tetragonal Co<sub>2</sub>NiPtGe<sub>2</sub>Si<sub>2</sub> [P4mm, #99] | PBEsol | calculated electronic band gap 0.00 eV
orthorhombic aluminum tantalum oxide (AlTaO<sub>4</sub>) [Cmc2<sub>1</sub>, #36] | PBE | calculated electronic band gap 3.32 eV
tetragonal PtBi<sub>2</sub> intermetallic [I4/mmm, #139] | PBE+D3(BJ) | calculated electronic band gap 0.00 eV; vs experimental value: PtBi2 (phase not stated): band gap = 0 eV (a metal, no gap)
scheelite SrWO<sub>4</sub>, at 7.5 gigapascals | HSE06@PBE | calculated electronic band gap 6.34 eV
monoclinic ordered Rb<sub>0.5</sub>K<sub>0.5</sub>H<sub>2</sub>N [Pm, #6] | AM05 | calculated electronic band gap 2.37 eV
In3GaPAs3 [Pm], +2.4% biaxial strain in the (100) plane | LDA | calculated electronic band gap 0.00 eV
rhombohedral ordered Cd<sub>0.5</sub>Hg<sub>0.5</sub>Se<sub>0.5</sub>Te<sub>0.5</sub> [R3m, #160], ε<sub>biax</sub> = +2% in the (0001) plane | PBE | calculated electronic band gap 0.00 eV
rhombohedral ordered Zn<sub>0.5</sub>Cd<sub>0.5</sub>CO<sub>3</sub> [R-3, #148] | HSE06@PBE | calculated electronic band gap 4.93 eV
rhombohedral AgBiSe<sub>2</sub> [R-3m, #166], +3.6% [11-20] uniaxial strain | LDA | calculated electronic band gap 0.00 eV; vs experimental value: unstrained AgBiSe2 (P-3m1): band gap = 0.6 eV (at an unstated temperature)
GeSi4C [Imm2], -1% uniaxial strain along [001] | GFN1-xTB (tight binding) | calculated electronic band gap 0.00 eV
NaLiI2O6 [Pc] | PBE+rVV10L | calculated electronic band gap 2.24 eV
orthorhombic ordered Sn<sub>0.75</sub>Si<sub>0.25</sub>O<sub>2</sub> [Pmmm, #47], ε<sub>biax</sub> = +2% in the (010) plane | HSEsol | calculated electronic band gap 2.06 eV
monoclinic ordered PtSi<sub>0.25</sub>Ge<sub>0.75</sub> [Pm, #6] | LDA | calculated electronic band gap 0.00 eV
2H-SiC, wurtzite input cell | HSE06 | calculated electronic band gap 3.27 eV; vs experimental value: band gap = 3.2 eV (2H)
tetragonal lithium manganese fluoride (Li<sub>2</sub>MnF<sub>6</sub>) [P4<sub>2</sub>/mnm, #136] | r2SCAN | calculated electronic band gap 3.34 eV
tetragonal Ti<sub>2</sub>CS<sub>2</sub> [I4/mmm, #139], in the unit cell of Hf<sub>2</sub>CS<sub>2</sub> | rVV10 | calculated electronic band gap 0.00 eV
C15 ZrV<sub>2</sub>, ε<sub>biax</sub> = +2.4% in the (001) plane | LDA | calculated electronic band gap 0.00 eV; vs experimental value: unstrained ZrV2 (Fd-3m): band gap = 0 eV (a metal, no gap)
Y3Sc2InN6 [P3m1] | HSE06 | calculated electronic band gap 1.47 eV
stannite Cu<sub>2</sub>CdSnS<sub>4</sub> [I-42m, #121] | PBEsol+D3(BJ) | calculated electronic band gap 0.00 eV; vs experimental value: optical gap = 1.37 eV
MgSnO2 [Imma], Imm2 order | r²SCAN+D3(BJ)-ATM | calculated electronic band gap 2.06 eV
polar orthorhombic ZrO<sub>2</sub>, +2.25% [001] uniaxial strain | PBE0@PBE | calculated electronic band gap 6.51 eV; vs experimental value: unstrained ZrO2 (phase not stated): band gap = 5.8 eV (indirect)
monoclinic ordered Si<sub>1.5</sub>Ge<sub>1.5</sub>N<sub>4</sub> [C2, #5] | HSE06@PBE | calculated electronic band gap 4.52 eV
Zn2SeTe [P3m1], at 8 GPa | HSE06@PBE | calculated electronic band gap 1.60 eV; vs experimental value: ZnSe0.5Te0.5 (alloy, F-43m) at ambient pressure: band gap = 2.12 eV
orthorhombic Ga<sub>3</sub>Al<sub>3</sub>P<sub>4</sub>As<sub>2</sub> [Pmm2, #25], [010] axis strained by +2%, remaining dimensions unchanged | PBE | calculated electronic band gap 1.15 eV